First-principles data

Crystal, Symmetry, Functional, Volume [Å³/atom], experimental value
Co2Sb2O5, Pbam, r2SCAN+U+rVV10, 14.1, -
tetragonal Ca2SiO4, No. 122, r2SCAN, 14.3, Ca2SiO4 (P21/c): volume = 12.38 Å³/atom (diffraction)
ScGeBO5, Cmme, r2SCAN, 10.2, -
orthorhombic Bi3RhCa3, No. 62, r2SCAN+rVV10, 30.9, -
hexagonal Mn3Ti3Si2As, No. 189, r2SCAN, 14.7, -
monoclinic PNO5, No. 11, r2SCAN+rVV10, 11.3, -
ilmenite-type AgSbO3, -, r2SCAN+rVV10, 13.6, "AgSbO3 (Fd-3m): volume = 13.44 Å³/atom (298 K, diffraction)"
HfSnMoTe6, P3, r2SCAN+rVV10, 30.8, -